Within r²SCAN+rVV10, orthorhombic Al2CdGeN4 (#31) is found to have a volume of 12 Å³/atom.
Ta3Nb3V2Ir8Ge8 (P-4) was studied in r²SCAN, where its volume equals 17 Å³/atom.
Within HSE06, YIr(BO3)2 (R-3) is found to have a volume of 10 Å³/atom.
Within r²SCAN, cubic Sc31N32 (#221) is found to have a volume of 12 Å³/atom.
Within r²SCAN+rVV10, orthorhombic Ta2HfSb (#63) is found to have a volume of 20 Å³/atom.
Within r²SCAN, orthorhombic TaAgTeO6 (#74) is found to have a volume of 15 Å³/atom.
Within r²SCAN, hexagonal MoCr2CN2 (#194) is found to have a volume of 9 Å³/atom.
Cd3Ga2Ti3O12 (P1) was studied in r²SCANh, where its volume equals 11 Å³/atom.
ZrNb2C3 (P63/mmc) was studied in r²SCAN, where its volume equals 12 Å³/atom.
trigonal Ga4Mn12CaNa3K3As12Te4 (#164) was studied in r²SCAN, where its volume equals 25 Å³/atom.
Experimentally, Ba(IO3)2·H2O (P-1) has a volume of 14.71 Å³/atom (diffraction). Within r²SCAN+rVV10, triclinic Ba(IO3)2·H2O (#2) is found to have a volume of 14 Å³/atom.
Within r²SCAN+rVV10, monoclinic GaOsAs (#12) is found to have a volume of 16 Å³/atom.
Within r²SCAN, LuRuSi3 (P2/m) is found to have a volume of 17 Å³/atom.
Within rev-vdW-DF2, BaZnSbP (P4/nmm) is found to have a volume of 26 Å³/atom.
Cs2GeCl2F2 (Pnma) was studied in r²SCAN+rVV10, where its volume equals 28 Å³/atom.
tetragonal Al2SbAs (#122) was studied in HSE06, where its volume equals 26 Å³/atom.